Simulation summary

Task: estimate the DFT-r2SCAN result for Pt₂AlSi₂ (space group C2/m).
Answer: volumetric mass density 9.769 g/cm^3, average nearest-neighbor distance ⟨d_NN⟩ 2.446 Å, length of lattice vector a 5.492 Å, unit-cell edge length b 6.880 Å, c 4.519 Å and conventional unit cell angle β 109.5 °

Task: estimate the DFT-r2SCAN result for Sn₃Al₃Fe₄Mn₂ (space group Imm2).
Answer: volumetric mass density 6.300 g/cm^3, average nearest-neighbor distance ⟨d_NN⟩ 2.567 Å, length of lattice vector a 5.105 Å, unit-cell edge length b 8.879 Å, c 8.959 Å and average distance from Sn to its 6 nearest neighbors 2.680 Å

Task: estimate the DFT-r2SCAN result for MoTa2W3 (space group Amm2).
Answer: volumetric mass density 17.01 g/cm^3, average nearest-neighbor distance ⟨d_NN⟩ 2.758 Å, length of lattice vector a 3.202 Å, unit-cell edge length b 4.526 Å, c 13.60 Å and mean Mo-site bond distance (CN = 14) 2.961 Å

Q: What does DFT-r2SCAN give for Mg3ZrCu4 (space group Im-3m)?
A: The volumetric mass density is 5.454 g/cm^3, the average nearest-neighbor distance ⟨d_NN⟩ is 2.745 Å, the length of lattice vector a is 6.339 Å and the mean Cu-site bond distance (CN = 8) is 2.745 Å.

Q: What does DFT-r2SCAN give for ThCdRb₂Se₄ (space group P2/m)?
A: The volumetric mass density is 5.460 g/cm^3, the average nearest-neighbor distance ⟨d_NN⟩ is 3.025 Å, the length of lattice vector a is 7.370 Å, the unit-cell edge length b is 4.302 Å, the c is 8.409 Å and the conventional unit cell angle β is 108.5 °.

Q: What does DFT-r2SCAN give for Bi₂Au₆In₃Sb (space group P1)?
A: The volumetric mass density is 12.56 g/cm^3, the average nearest-neighbor distance ⟨d_NN⟩ is 2.858 Å, the length of lattice vector a is 5.743 Å, the unit-cell edge length b is 6.885 Å, the c is 7.324 Å and the average distance from Sb to its 6 nearest neighbors is 2.876 Å.

Q: What does DFT-r2SCAN give for InOsMoLi (space group F4̄3m)?
A: The volumetric mass density is 11.12 g/cm^3, the average nearest-neighbor distance ⟨d_NN⟩ is 2.704 Å, the length of lattice vector a is 6.246 Å and the mean In-site bond distance (CN = 8) is 2.704 Å.

Q: What does DFT-r2SCAN give for Zr₃HfY₄Sb₄ (space group C2/m)?
A: The volumetric mass density is 7.081 g/cm^3, the average nearest-neighbor distance ⟨d_NN⟩ is 3.062 Å, the length of lattice vector a is 6.044 Å, the unit-cell edge length b is 16.63 Å, the c is 6.043 Å and the conventional unit cell angle β is 90.17 °.

Task: estimate the DFT-r2SCAN result for Cu₂Hf₂Si₂AsP (space group P4mm).
Answer: volumetric mass density 8.718 g/cm^3, average nearest-neighbor distance ⟨d_NN⟩ 2.527 Å, length of lattice vector a 3.586 Å, c 9.569 Å and average distance from the Hf site to its first coordination shell 2.821 Å

Task: estimate the DFT-r2SCAN result for Cd₃Hg₃S₅Se (space group P3m1).
Answer: volumetric mass density 6.203 g/cm^3, average nearest-neighbor distance ⟨d_NN⟩ 2.565 Å, length of lattice vector a 4.208 Å, c 20.57 Å and mean Hg-site bond distance (CN = 4) 2.596 Å

Task: estimate the DFT-r2SCAN result for Ga₂Al₄P₃Bi₃ (space group P4̄m2).
Answer: volumetric mass density 5.212 g/cm^3, average nearest-neighbor distance ⟨d_NN⟩ 2.502 Å, length of lattice vector a 4.161 Å, c 17.80 Å and mean Bi-site bond distance (CN = 4) 2.676 Å

Q: What does DFT-r2SCAN give for RuRbKSe₂Cl₄ (space group I4̄m2)?
A: The volumetric mass density is 3.633 g/cm^3, the average nearest-neighbor distance ⟨d_NN⟩ is 2.604 Å, the length of lattice vector a is 7.534 Å, the c is 8.460 Å and the average distance from the Se site to its first coordination shell is 2.286 Å.

Task: estimate the DFT-r2SCAN result for AlScCu₂S₃Se (space group P1).
Answer: volumetric mass density 3.823 g/cm^3, average nearest-neighbor distance ⟨d_NN⟩ 2.311 Å, length of lattice vector a 5.356 Å, unit-cell edge length b 5.456 Å, c 6.677 Å and mean Sc-site bond distance (CN = 4) 2.486 Å

Task: estimate the DFT-HSE06 result for PbK₂Se₂O₈ (space group R3̄m).
Answer: volumetric mass density 4.652 g/cm^3, average nearest-neighbor distance ⟨d_NN⟩ 1.869 Å, length of lattice vector a 5.762 Å, c 21.28 Å and average distance from Se to its 4 nearest neighbors 1.640 Å
In experiments on it, a = 5.706, c = 21.134 Å (298 K, powder X-ray diffraction).

Task: estimate the DFT-PBEsol result for GaZrSc₂ (space group Pmmm).
Answer: volumetric mass density 5.156 g/cm^3, average nearest-neighbor distance ⟨d_NN⟩ 2.983 Å, length of lattice vector a 3.139 Å, unit-cell edge length b 4.014 Å, c 6.412 Å and mean Ga-site bond distance (CN = 12) 3.027 Å

Task: estimate the DFT-r2SCAN result for AlPt₃ (space group Pm3̄m) (-3.6% biaxial strain parallel to (001)).
Answer: volumetric mass density 17.90 g/cm^3, average nearest-neighbor distance ⟨d_NN⟩ 2.651 Å, minimum distance from Pt to its nearest neighbors 2.651 Å, first-shell Pt bond distance (max.) 2.756 Å and strain component in the direction normal to (001) 3.873 %
Experiment gives unstrained AlPt3 (phase not stated) a density of 17.453 g/cm³ (X-ray).

Task: estimate the DFT-r2SCAN result for Ag₂La₂Sr₂SeS₅ (space group Cm).
Answer: volumetric mass density 4.894 g/cm^3, average nearest-neighbor distance ⟨d_NN⟩ 2.799 Å, length of lattice vector a 18.09 Å, unit-cell edge length b 4.128 Å, c 8.513 Å and conventional unit cell angle β 104.2 °

Task: estimate the DFT-r2SCAN result for Sn₄YSr (space group I4̄m2) (remark: doubtful: two programs disagree under PBEsol).
Answer: volumetric mass density 5.887 g/cm^3

Q: What does DFT-r2SCAN give for Pb2Si2CGe3 (space group Cm)?
A: The volumetric mass density is 6.367 g/cm^3, the average nearest-neighbor distance ⟨d_NN⟩ is 2.250 Å, the length of lattice vector a is 13.35 Å, the unit-cell edge length b is 3.979 Å, the c is 6.967 Å and the conventional unit cell angle β is 99.00 °.

Task: estimate the DFT-PBEsol result for TiSrGe (space group P4/nmm).
Answer: volumetric mass density 4.340 g/cm^3, average nearest-neighbor distance ⟨d_NN⟩ 2.824 Å, length of lattice vector a 4.194 Å, c 9.053 Å and mean Ti-site bond distance (CN = 4) 2.618 Å

Q: What does DFT-r2SCAN give for AlMgLiO₃ (space group Imm2)?
A: The volumetric mass density is 3.561 g/cm^3, the average nearest-neighbor distance ⟨d_NN⟩ is 1.955 Å, the length of lattice vector a is 2.843 Å, the unit-cell edge length b is 3.973 Å, the c is 8.772 Å and the mean Al-site bond distance (CN = 6) is 1.944 Å.

Task: estimate the DFT-r2SCAN result for Mg₄RbP₃ (space group P4/mmm).
Answer: volumetric mass density 2.354 g/cm^3, average nearest-neighbor distance ⟨d_NN⟩ 2.699 Å, length of lattice vector a 4.346 Å, c 10.29 Å and average distance from the P site to its first coordination shell 2.612 Å

Q: What does DFT-r2SCAN give for Sr2AuO2Br (space group R-3m)?
A: The volumetric mass density is 5.778 g/cm^3, the average nearest-neighbor distance ⟨d_NN⟩ is 2.355 Å, the length of lattice vector a is 4.072 Å, the c is 29.07 Å and the mean Au-site bond distance (CN = 2) is 2.007 Å.

Q: What does DFT-r2SCAN give for MgYLa2O (space group P4/mmm)?
A: The volumetric mass density is 5.288 g/cm^3, the average nearest-neighbor distance ⟨d_NN⟩ is 2.684 Å, the length of lattice vector a is 5.218 Å, the c is 4.693 Å and the mean La-site bond distance (CN = 2) is 2.609 Å.